Computed values

## As2 Cs1 Ni1 Rb1 [Cmcm, no. 63]
r2SCAN meta-GGA results
formation energy: -0.54 eV per atom

## Co1 Cu1 Mn1 O4 [Imma, no. 74]
r2SCAN meta-GGA results
density: 5.96 g/cm³
energy above competing phases: 2 meV/atom
cohesive energy: 4.81 eV/atom

## As3 K2 Mo3 Rb1 [P2<sub>1</sub>/m, no. 11]
HSE06 hybrid DFT results
calculated least direct gap: 0.27 eV

## Na1 O3 Os1 [P-1, no. 2]
r2SCAN meta-GGA results
calculated least direct gap: 1.07 eV
measured: Na1 O3 Os1 (Pnma): band gap 0.1 eV (extrapolated to 0 K, by optical conductivity)

## Fe1 H3 O3 [R3c, no. 161]
r²SCAN+U+rVV10 results
volume: 7.7 Å³ per atom

## Cd3AsSe4Br [P63mc]
r²SCAN+D4 results
magnetic moment: 0.00 μB per atom

## NaOH·2H<sub>2</sub>O [Cm, no. 8]
r²SCAN+rVV10 results
density: 1.56 g/cm³
energy above competing phases: 21 meV/atom
cohesive energy: 3.58 eV/atom

## CaGe2P2 [R-3m]
r2SCAN meta-GGA results
density: 3.96 g/cm³
energy above competing phases: 98 meV/atom
cohesive energy: 3.81 eV/atom
states at Fermi level: 0.07 per eV per atom

## Cl3 P1 [Pnma, no. 62]
HSE06 hybrid DFT results
calculated band gap: 4.96 eV

## Cr2 Rh1 S4 [Fd-3m, no. 227]
r2SCAN meta-GGA results
formation energy: -0.78 eV per atom

## CsNa2BP2 [Cm]
r²SCAN+rVV10 results
magnetic moment: 0.00 μB per atom

## ZrCl3 [Pmmn]
r²SCAN+D4 results
density: 3.21 g/cm³
measured: ZrCl3 (hexagonal): density 3 g/cm³

## Sr2Fe6O11 [P1]
r²SCAN+U results
formation energy: -2.02 eV per atom

## Cu1 F4 Rb1 [P4/mbm, no. 127]
DFT (PBE) results
magnetic moment: 0.00 μB per atom

## Br1 C3 Ta3 Ti2 [P-3m1, no. 164]
r²SCAN+rVV10 results
volume: 13.7 Å³ per atom

## C2 N2 Pt1 Zn1 [Cmc2<sub>1</sub>, no. 36]
r2SCAN meta-GGA results
calculated least direct gap: 1.27 eV

## B1 C4 N4 Tl1 [I4<sub>1</sub>/a, no. 88]
r2SCAN meta-GGA results
density: 2.98 g/cm³
energy above competing phases: 487 meV/atom
cohesive energy: 5.58 eV/atom
measured: density 2.895 g/cm³ (tetragonal, calculated from X-ray cell)

## Co3 O8 Sr3 [P-3m1, no. 164]
r²SCAN+U results
magnetisation: 0.43 T

## C4 Cr4 U1 [I4/m, no. 87], spin-unpolarized
r2SCAN meta-GGA results
density: 8.72 g/cm³
cohesive energy: 5.63 eV/atom
states at Fermi level: 0.899 per eV per atom

## Cr2 Cu1 S4 [Cmmm, no. 65]
DFT (PBE) results
largest atomic moment: 2.86 μB
magnetisation: 0.00 T
size of the spin polarisation at Fermi level: 0.0 %
lead of parallel spins over the best other order: -63 meV per magnetic atom
measured: Cr2 Cu1 S4 (spinel, Fd-3m): saturation moment per atom 0.654 μB (4 K)

## Cl1 O3 Sr2 V1 [P4/nmm, no. 129]
r²SCAN+U+rVV10 results
magnetic moment: 0.00 μB per atom

## Al3 Fe1 Yb2 [R-3m, no. 166]
r2SCAN meta-GGA results
formation energy: -0.37 eV per atom

## Co1 Mg3 O4 [Pm-3m, no. 221], transition: Néel
r²SCAN linear response, Monte Carlo results
Néel temperature by linear response: 401 K

## Al8 Mo3 [C2/m, no. 12]
r2SCAN meta-GGA results
density: 5.10 g/cm³
energy above competing phases: -22 meV/atom
cohesive energy: 4.52 eV/atom
states at Fermi level: 0.04 per eV per atom
measured: density 5.049 g/cm³ (monoclinic, phase stable above 1403 K, X-ray)

## MgBe2As2 [P-3m1]
r2SCAN meta-GGA results
calculated band gap: 0.86 eV

## Ac2 Co1 Ni1 O6 [R-3, no. 148]
PBE+U results
volume: 12.4 Å³ per atom

## stannite Cu<sub>2</sub>HgGeTe<sub>4</sub> [I-42m, no. 121]
r2SCAN meta-GGA results
volume: 28.7 Å³ per atom

## F1 O4 P1 V1 [C2/c, no. 15]
r²SCAN+U results
spin polarisation of a current along its best direction: 0.0 %
largest altermagnetic splitting: 0.00 eV
mean altermagnetic splitting: 0.000 eV
lead of the best altermagnetic order over the best other: -2.8 meV per magnetic atom

## CaCO<sub>3</sub>·6H<sub>2</sub>O [C2/c, no. 15]
r²SCAN+D3 results
density: 1.92 g/cm³
energy above competing phases: -4 meV/atom
measured: density 1.83 g/cm³ (single crystal, 153 K, X-ray density, X-ray diffraction)

## ScNi5 [P6/mmm]
DFT (PBE) results
density: 7.26 g/cm³
energy above competing phases: 7 meV/atom
cohesive energy: 4.94 eV/atom
states at Fermi level: 0.87 per eV per atom

## GdPdAuIn [P4/nmm]
r2SCAN meta-GGA results
bulk modulus: 102 GPa

## Mg2 Sb2 Sr1 [P-3m1, no. 164]
r2SCAN meta-GGA results
magnetic moment: 0.00 μB per atom